First-principles data

Task: estimate the DFT-PBEsol result for HfZrO3Se (Pmm2).
Answer: electron effective mass 0.46 m₀

Task: estimate the SevenNet-l3i5 (machine-learned potential) result for ZrGeO4 (Cmmm) (remark: without LO-TO splitting).
Answer: highest Γ-point phonon frequency 740 1/cm
In experiments on ZrGeO4 (I41/a), the highest zone-centre phonon is 802 cm⁻¹ (powder, Raman spectroscopy).